Calculated properties

rhombohedral SrPbYTaO6 [R3] by DFT-HSE06 => calculated least direct gap 4.87 eV, calculated band gap with spin-orbit coupling 4.46 eV
monoclinic Nb8B8O31S [Cm] by r2SCANh => calculated band gap with spin-orbit coupling 2.95 eV, density 5.20 g/cm³, energy above competing phases 68 meV/atom
orthorhombic FeNi3 [Pmmn] by DFT-r2SCAN => density 8.89 g/cm³, energy above competing phases 37 meV/atom, cohesive energy 4.75 eV/atom, states at Fermi level 0.71 per eV per atom
rhombohedral La3CdP3Te [R3m] by DFT-r2SCAN => volume 29.1 Å³/atom
PtAl3 [Pnma] by DFT-r2SCAN => calculated band gap 0.00 eV
orthorhombic YBiTeO6 [P212121] by DFT-HSE06 => calculated least direct gap 4.40 eV, density 6.79 g/cm³, energy above competing phases -14 meV/atom
orthorhombic V2O5 [Pnnm] by DFT-HSE06 => volume 15.7 Å³/atom; vs experiment: V2O5 (Pmmn): volume 12.65 Å³/atom (diffraction)
Mg13Ni4TcO18 [P4/nmm] by r2SCAN+U => formation energy -2.48 eV/atom
orthorhombic YPt2Cu7Au3 [Imm2] by DFT-r2SCAN => formation energy -0.29 eV/atom
tetragonal Mo2Si [I4/mcm] by DFT-r2SCAN => volume 14.4 Å³/atom
tetragonal Cs12HfSiTe2F16 [P4/mmm] by r2SCAN+rVV10 => density 4.82 g/cm³, energy above competing phases 17 meV/atom, cohesive energy 4.26 eV/atom
orthorhombic Zr35TiNi11BiN12(011) surface [Pmm2], no spin by DFT-r2SCAN => surface energy 1.86 J/m2